DFT results

## orthorhombic Mo-Ru-Al compound MoRu₃Al₂ (space group Cmmm, no. 65)
rev-vdW-DF2 results
remark: doubtful: it includes the strain energy of another functional's geometry
formation energy: -0.48 eV/atom

## Hf2NbAl (space group Cmcm), (010) surface, 4.9 Å film
TM results
DOS within ~0.2 eV of EF: 0.805 states/eV per atom

## triclinic Ta-Pd-Pt compound Ta₈PdPt (space group P1̄, no. 2)
EAM (force field) results
G_Hill: 60.21 GPa
isotropic Young's modulus in the Voigt–Reuss–Hill (VRH) scheme: 162.8 GPa
maximum zone-centre phonon frequency ω_max of the modelled cell: 169.3 cm^-1
formation energy referenced to the I4/m phases of Ta₄Pt and Ta₄Pd: 0.347 meV atom⁻¹
ν_VRH: 0.352
vL (polycrystal): 4.026 km/s

## tetragonal Mg-V-Pd compound MgVPd₁₄ (space group P4/mmm, no. 123), neutral magnesium-on-palladium antisite (site 1 of 5), 32-atom cell
PBEsol results
DOS within ~0.4 eV of EF: 1.138 states/eV per atom
spin polarization P close to the Fermi level: 6.52 %
total spin magnetic moment of the cell: 1.647 μB
maximum spin magnetic moment on a single atom: 0.736 μB

## tetragonal Ru-Rh-Ni-Al compound Ru₂Rh₂NiAl₅ (space group P4mm, no. 99), (110) face, 6.3 Å film
GAM results
remark: doubtful: it includes the strain energy of another functional's geometry
surface energy σ: 2.50 J/m2

## Hf5Te4 (space group I4/m), In substituting for Hf (13-fold site), 1 in 15
N12 results
DOS within ~0.4 eV of EF: 0.579 states/eV per atom

## PbGe2Br6 (space group C2/m)
rVV10 results
formation energy: -0.97 eV/atom

## trigonal Ni-Ag-In compound Ni₂AgIn (space group P3̄m1, no. 164), germanium on the indium site (6-fold site), 1 in 9
HSE06 results
DOS within ~0.4 eV of EF: 0.410 states/eV per atom

## monoclinic actinium manganese nickel oxide (Ac₂MnNiO₆) (space group C2/m, no. 12), zinc on the manganese site, 1 in 4
r2SCAN+rVV10 results
total spin magnetic moment of the cell: 15 μB
maximum spin magnetic moment on a single atom: 2.809 μB

## MnCo3 (space group P-6m2), (11-20) surface, 3.7 Å film
r²SCAN results
vacuum work function: 3.92 eV

## rhombohedral zirconium niobium chromium carbide (ZrNb₂CrC₄) (space group R3m, no. 160), (112̄0) face, 4.7 Å film
r²SCAN results
calculated bandgap: 0.00 eV

## trigonal La-Co-Al-Sn compound La₃CoAl₃Sn₂ (space group P31m, no. 157)
LAK results
remark: doubtful: the average over energy may be far from the value at the Fermi level itself, and can even change the other way
DOS within ~0.4 eV of EF: 0.459 states/eV per atom

## trigonal CdNa₂STe (space group P3m1, no. 156), (112̄0) face, 11.4 Å film
r2SCAN+SOC results
remark: doubtful: it includes the strain energy of another functional's geometry
surface energy σ: 0.39 J/m2

## rhombohedral Zn-Al-Ga compound Zn₃Al₄Ga (space group R3̄m, no. 166)
PBEsol results
formation energy: 0.03 eV/atom

## Cd4ZnS4Te (space group Imm2)
TM results
electron effective mass m*: 0.11 m_0

## orthorhombic AlF₅H₂K₂O (space group Cmcm, no. 63)
HSE06 results
length of lattice vector a: 9.663 Å
unit cell dimension b: 8.030 Å
length of lattice vector c: 7.503 Å
observed: a = 9.2, b = 8.119, c = 7.486 Å (diffraction, on the paper's own axes)

## K2ThF6 (space group P-62m), O substituting for F (10-fold site), 8.33% O
PBEsol results
total spin magnetic moment of the cell: 1 μB
maximum spin magnetic moment on a single atom: 0.837 μB

## tetragonal strontium ruthenium iron germanide (SrRuFeGe₂) (space group I4̄m2, no. 119), neutral missing iron atom, 25-atom cell
r²SCAN results
DOS within ~0.4 eV of EF: 0.489 states/eV per atom
spin polarization P close to the Fermi level: -16.68 %
total spin magnetic moment of the cell: 9.34 μB
maximum spin magnetic moment on a single atom: 2.710 μB

## hexagonal Ru-Co compound Ru₇Co (space group P6̄m2, no. 187), (112̄0) face, 6.7 Å film
PBEsol results
DOS within ~0.2 eV of EF: 1.416 states/eV per atom
spin polarization P close to the Fermi level: -6.79 %
maximum spin magnetic moment on a single atom: 1.641 μB

## orthorhombic ordered Si₀.₅Sn₀.₅ (space group Pnnm, no. 58), (110) face, 9.8 Å film, hydrogen-capped
HSE06 results
calculated smallest direct gap: 1.699 eV
surface formation energy with respect to the bulk and H₂ molecules: 0.426 J/m2

## K4H3F (space group I4/mmm), neutral H vacancy (site 2 of 2), 32-atom cell
mBEEF results
calculated largest Eg near the Fermi energy: 2.546 eV
calculated E_LUMO − E_HOMO: 0.518 eV

## δ′-NTi₂, tantalum on the titanium site, 1 in 20
r2SCAN+SOC results
remark: doubtful: it includes the strain energy of another functional's geometry
substitution energy E_sub: 0.82 eV

## CoZnSb (space group F-43m), Pb substituting for Sb, 1 in 8
r²SCAN results
DOS within ~0.4 eV of EF: 0.714 states/eV per atom

## tetragonal cobalt iridium silicide (CoIrSi₄) (space group P4/mmm, no. 123), neutral cobalt self-interstitial, 24-atom cell, from the pure elements
PET-OMat-S (machine-learned potential) results
formation energy E_f: -0.61 eV

## orthorhombic Cd₃PbSe₃Te (space group Pmm2, no. 25), neutral missing selenium atom (next to 3 Cd and 1 Pb), 32-atom cell, from the pure elements
OFR2 results
remark: doubtful: it includes the strain energy of another functional's geometry
formation energy E_f: 2.72 eV

## MnRuP4 (space group P2/m)
PBEsol+SOC results
calculated bandgap: 0.00 eV

## monoclinic ordered Mg₀.₂Hg₀.₈S₀.₂Te₀.₇Se₀.₁ (space group Pm, no. 6)
r²SCAN results
mean interatomic distance between selenium and its 4 nearest neighbouring atoms: 2.650 Å
mean interatomic distance between tellurium and its 4 nearest neighbouring atoms: 2.818 Å

## calcite-type ScBO3 (space group R-3c)
r²SCAN results
ε(0): 13.1

## ZnCd3Ga2N2O4 (space group P1)
HSE06 results
calculated bandgap: 1.63 eV

## ZrSnSe4 (space group Cmc21), sheet, 2 layers
HSE06+D3(BJ) results
calculated smallest direct gap: 1.319 eV

## CoPt4Ni (space group P4/mmm)
PET-OMat-S (machine-learned potential) results
atomic volume: 14.1 Å³ per atom

## triclinic V-Cr-Ru compound VCrRu₁₀ (space group P1, no. 1)
SOGGA results
DOS within ~0.4 eV of EF: 0.900 states/eV per atom
formation energy referenced to the Cm phases of CrRu₅ and VRu₅: 0.017 meV atom⁻¹